Simulation summary

Al1 Cu2 Ni1 [No. 216] was studied in PBEsol (remark: without LO-TO splitting), where its top zone-centre optical mode equals 315 cm⁻¹.
ordered Mg0.5Zn0.5Se [No. 160] (at 0.5 GPa) was studied in PBEsol (remark: without LO-TO splitting), where its top zone-centre optical mode equals 298 cm⁻¹.
Measurements on InSe (R3m) find a highest zone-centre phonon of 225 cm⁻¹ (γ (3R), single crystal, A1 nonpolar mode, Raman scattering). 3R-InSe was studied in PBE+D4 (remark: without LO-TO splitting), where its top zone-centre optical mode equals 224 cm⁻¹.
Within LDA, Al2 Co1 [No. 164] (remark: without LO-TO splitting) is found to have a top zone-centre optical mode of 356 cm⁻¹.
Within SevenNet-l3i5 (machine-learned potential), Bi1 Cd1 Cr1 Se6 Sr1 [No. 216] (remark: without LO-TO splitting) is found to have a top zone-centre optical mode of 220 cm⁻¹.
Experimentally, unstrained SnO2 (rutile, P42/mnm) has a highest zone-centre phonon of 782 cm⁻¹ (single crystal, B2g). rutile SnO2 [No. 136] (+0.75% uniaxial strain along [100]) was studied in PBEsol (remark: without LO-TO splitting), where its top zone-centre optical mode equals 734 cm⁻¹.
Al4 As2 P1 Sb1 [No. 156] was studied in r2SCAN (remark: without LO-TO splitting), where its top zone-centre optical mode equals 437 cm⁻¹.
Within CHGNet 0.3.0 (machine-learned potential), As1 Nb1 O4 [No. 63] (remark: without LO-TO splitting) is found to have a top zone-centre optical mode of 742 cm⁻¹.
H1 Li1 O6 Ta2 [No. 146] was studied in SevenNet-l3i5 (machine-learned potential) (remark: without LO-TO splitting), where its top zone-centre optical mode equals 1198 cm⁻¹.
BaPbHf2O6 [Pmm2] was studied in PBEsol (remark: without LO-TO splitting), where its top zone-centre optical mode equals 741 cm⁻¹.
Experimentally, AlSb (F-43m) has a highest zone-centre phonon of 319 cm⁻¹ (infrared reststrahlen reflectivity). AlSb [F-43m] was studied in r²SCAN+D3(BJ) (remark: without LO-TO splitting), where its top zone-centre optical mode equals 320 cm⁻¹.
Within PBE, Cu2 Ga1 O4 Sc1 [No. 164] (remark: without LO-TO splitting) is found to have a top zone-centre optical mode of 713 cm⁻¹.
Cu2 La1 [No. 191] was studied in PBE (remark: without LO-TO splitting), where its top zone-centre optical mode equals 177 cm⁻¹.
Experimentally, unstrained SiO2 (P41212) has a highest zone-centre phonon of 1196 cm⁻¹ (powder, infrared spectroscopy). alpha-cristobalite SiO2 [P41212] (-1.5% uniaxial strain along [001], other dimensions held) was studied in PBE (remark: without LO-TO splitting), where its top zone-centre optical mode equals 1167 cm⁻¹.
Measurements on unstrained F6 Rb2 Si1 (Fm-3m) find a highest zone-centre phonon of 732 cm⁻¹ (powder, infrared absorption in Nujol mull). F6 Rb2 Si1 [No. 225] (-1% uniaxial strain along [111]) was studied in PBEsol (remark: without LO-TO splitting), where its top zone-centre optical mode equals 714 cm⁻¹.
Within r2SCAN, Ag1 Al1 Co1 [No. 107] (+4.5% biaxial strain in the (001) plane) (remark: without LO-TO splitting) is found to have a top zone-centre optical mode of 300 cm⁻¹.
In the lab, unstrained Li2O (antifluorite, Fm-3m) shows a highest zone-centre phonon of 520 cm⁻¹ (powder, Raman spectroscopy). Within PBEsol, Li2O [Fm-3m] (+1.6% biaxial strain in the (111) plane) (remark: without LO-TO splitting) is found to have a top zone-centre optical mode of 530 cm⁻¹.
Within PBEsol, B2 CoFe [Pm-3m] (remark: without LO-TO splitting) is found to have a top zone-centre optical mode of 249 cm⁻¹.
Within r2SCAN, NbFeSb half-Heusler (remark: without LO-TO splitting) is found to have a top zone-centre optical mode of 266 cm⁻¹.
Within PET-OMat-S (machine-learned potential), Al2 As1 Bi1 [No. 156] (on the lattice of Al2AsSb) (remark: without LO-TO splitting) is found to have a top zone-centre optical mode of 355 cm⁻¹.
CaF2-type CoSi2 was studied in PET-MAD-S 1.6 (machine-learned potential) (remark: without LO-TO splitting), where its top zone-centre optical mode equals 305 cm⁻¹.
As1 Ir6 P3 Sc1 [No. 174] was studied in MACE-MPA-0 (machine-learned potential) (remark: without LO-TO splitting), where its top zone-centre optical mode equals 455 cm⁻¹.
Within SevenNet-0 (machine-learned potential), Ga1 In2 P3 [No. 44] (on the lattice of In2GaAs3) (remark: without LO-TO splitting) is found to have a top zone-centre optical mode of 296 cm⁻¹.
As measured, unstrained SrTiO3 (cubic perovskite, Pm-3m) has a highest zone-centre phonon of 546.1 cm⁻¹ (single crystal, 300 K, FTIR reflectivity). tetragonal SrTiO3 (+1% uniaxial strain along [001]) was studied in r2SCAN (remark: without LO-TO splitting), where its top zone-centre optical mode equals 827 cm⁻¹.
Within SevenNet-l3i5+D3(BJ) (machine-learned potential), O4 Sn3 Zn1 [No. 107] (remark: without LO-TO splitting) is found to have a top zone-centre optical mode of 530 cm⁻¹.
Au1 Cu1 Li4 Sb2 [No. 160] (+3% biaxial strain in the (0001) plane) was studied in PET-OMat-S (machine-learned potential) (remark: without LO-TO splitting), where its top zone-centre optical mode equals 367 cm⁻¹.
Pd5 Se1 Tl1 [No. 123] (on the lattice of Pd5CaSe) was studied in MACE-MPA-0 (machine-learned potential) (remark: without LO-TO splitting), where its top zone-centre optical mode equals 159 cm⁻¹.
Within PET-MAD-S 1.6+D3(BJ) (machine-learned potential), an atomically thin sheet of Cd1 P1 Se3 (+4% biaxial strain in its plane) (remark: without LO-TO splitting) is found to have a top zone-centre optical mode of 462 cm⁻¹.
Within PBE, HfAl [P-6m2] (on the lattice of TiAl) (remark: without LO-TO splitting) is found to have a top zone-centre optical mode of 367 cm⁻¹.
NaMg4LaSb4 [P2/m] was studied in PET-OMat-S+D3(BJ) (machine-learned potential) (remark: without LO-TO splitting), where its top zone-centre optical mode equals 264 cm⁻¹.
Experimentally, AlP (F-43m) has a zone-centre TO phonon of 54.5 meV (zincblende). Within PBE, zincblende AlP [No. 216] (remark: without LO-TO splitting) is found to have a top zone-centre optical mode of 427 cm⁻¹.
Experiment gives unstrained GeTe (rhombohedral, R3m) a highest zone-centre phonon of 122 cm⁻¹ (A1 mode, Raman). Within PET-MAD-S 1.6 (machine-learned potential), α-GeTe [No. 160] (+0.8% biaxial strain in the (0001) plane) (remark: without LO-TO splitting) is found to have a top zone-centre optical mode of 144 cm⁻¹.